Simulation summary

* Ba7LaTa15TcO48 [P3]: DFT-r2SCAN (remark: the magnetic order is undecided) magnetic moment per atom 0.04 μB per atom
* ordered In0.8Ga0.2As [I-4m2]: r²SCAN+rVV10 calculated band gap Eg 0.17 eV [observed: In0.8Ga0.2As (alloy, zinc blende, F-43m): band gap = 0.52 eV (film, 300 K, photoluminescence)]
* MgCdHf2N4 [P2/c]: DFT-r2SCAN magnetic moment per atom 0.00 μB per atom
* Zr8O8TeSe3S4 [P4mm]: r²SCAN+rVV10 magnetic moment per atom 0.00 μB per atom